DFT results

hexagonal TiAuZn4 in P6/mmm, No. 191 by DFT-PBEsol → volume per atom 15 A^3/atom
tetragonal AlAs (aluminium arsenide) in P42/mnm, No. 136 by GFN1-xTB (tight binding) → minimum optical phonon frequency ω_min at the Γ point (imaginary modes negative) -27.91 1/cm
trigonal Cs2KBr3 in P-3m1, No. 164 by DFT-PBEsol → static k value 6
TiCu3 in I4/mmm, on the lattice of TiAl3 by r2SCAN+D3(BJ) → density of states N(E) averaged over approximately EF ± 0.2 eV 0.724 states/eV per atom, mean Fermi speed 2.903 10⁵ m/s, near-EF spin polarization 36.66 %, largest single-site spin moment (m_max) 0.692 Bohr magnetons
monoclinic Cd4Zn2Se3STe2 in C2, No. 5 by DFT-r2SCAN → mh* (harmonic average over directions) 0.247 m₀, frequency of the highest optical mode at Γ in the computed cell 261.4 1/cm, ΔE_mix vs. Imm2 Cd2ZnS2Te and Imm2 Cd2ZnSe2Te 1.450 meV atom⁻¹
tetragonal InGa2AlSb4 in I-42m, No. 121 by SevenNet-0 (machine-learned potential) → K0 41 GPa
trigonal Zr2O in P-3m1, No. 164 by DFT-HSE06 (remark: without LO-TO splitting) → highest phonon wavenumber at q = 0 (without LO–TO splitting) 418 1/cm
monoclinic InBiO4 in P2/c, No. 13 by SOGGA11 → volume per atom 14 A^3/atom
rhombohedral Mg3Zn4S5Se2 in R3m, No. 160 by DFT-PBEsol → K0 64 GPa
cubic ScAg4Al in F-43m, No. 216, lattice fixed to that of ScCu4Al by DFT-PBEsol → minimum optical phonon frequency ω_min at the Γ point (imaginary modes negative) -107.2 1/cm
orthorhombic Sc2GaN3 in Pmmn, No. 59 by DFT-HSE06 → calculated band gap Eg 1.8 eV
wolframite-type NiMoO4 in P2/c, +2% biaxial strain in the (010) plane, other dimensions held by HSE12s (remark: not the ground state) → largest single-site spin moment (m_max) 1.818 Bohr magnetons, energy relative to the unstrained structure 10.25 meV atom⁻¹, ⟨σ∥⟩ (tension positive) 7.433 GPa; vs measured: unstrained NiMoO4 (C2/m): ordered moment 1.62 μB (for Ni, 1.5 K, neutron powder diffraction)
Ag2CdSiS4 in Pmn21 by LAK (remark: doubtful: it includes the strain energy of another functional's geometry) → formation energy -0.7 eV/atom
LiPtF6 in R-3 by DFT-PBEsol → density of states N(E) averaged over approximately EF ± 0.2 eV 1.102 states/eV per atom
rhombohedral Li2TaBiO6 in R3, No. 146 by MS1 → formation energy -2.0 eV/atom
orthorhombic LaYAl2 in Amm2, No. 38, lattice fixed to that of LaYGa2 by DFT-PBEsol → electron-phonon interaction constant lambda 0.544, electron mean free path (EMFP) at 300 K 2.700 nm
MoRh in P4/mmm by HSEsol → volume per atom 14 A^3/atom
Na2MnSnS4 in I-4, +3% biaxial strain in the (001) plane, other dimensions held by DFT (LDA) → calculated band gap Eg 1.3 eV; vs measured: unstrained NaSn0.5Mn0.5S2 (alloy, trigonal, R-3m): band gap 0.7 eV
B-divanadium pentoxide in C2/c, No. 15, +4.5% biaxial strain in (010), no Poisson relaxation by DFT-r2SCAN → minimum optical phonon frequency ω_min at the Γ point (imaginary modes negative) -58.48 1/cm, mean electronic dielectric constant ε∞ 7.223, zero-frequency electronic refractive index (directional average) 2.688; vs measured: unstrained V2O5 (Pmmn): electronic permittivity 4, refractive index 2.42
trigonal Cr2FeIr9 in P-3m1, No. 164 by DFT (LDA) → calculated band gap Eg 0.0 eV
trigonal PtIr2 in P-3m1, No. 164 by DFT-r2SCAN → volume per atom 15 A^3/atom
tetragonal Rh2ZnGa in P4/mmm, No. 123 by DFT-PBEsol → density of states N(E) averaged over approximately EF ± 0.2 eV 0.275 states/eV per atom, mean Fermi speed 7.148 10⁵ m/s, GH 95.46 GPa, polycrystalline Young's modulus (Hill) 248.6 GPa, elastic stiffness constant C11 313.1 GPa, elastic stiffness constant C12 160.2 GPa
cubic perovskite BaMoO3 in Pm-3m, No. 221, (001) biaxial strain, ε = +2.4% by DFT-HSE06 → volume per atom 13 A^3/atom
orthorhombic Be2SiCN4 in I212121, No. 24 by PET-MAD-S 1.6 (machine-learned potential) → GH 192.2 GPa, polycrystalline Young's modulus (Hill) 462.1 GPa, frequency of the highest optical mode at Γ in the computed cell 1058 1/cm, ν (Hill average) 0.202, vL (polycrystal) 12.74 km s⁻¹, polycrystalline shear wave velocity 7.783 km s⁻¹